Benchmark for Sr3Ag2 (R-3)

Lattice constant a
- calculated, r²SCAN: 10.01 Å
- measured: 9.962 Å (diffraction)

Volume
- calculated, r²SCAN+rVV10: 34.92 Å³/atom
- calculated, r²SCAN: 35.8 Å³/atom
- measured: 35.54 Å³/atom (diffraction)

Lattice constant c
- calculated, r²SCAN: 18.57 Å
- measured: 18.61 Å (diffraction)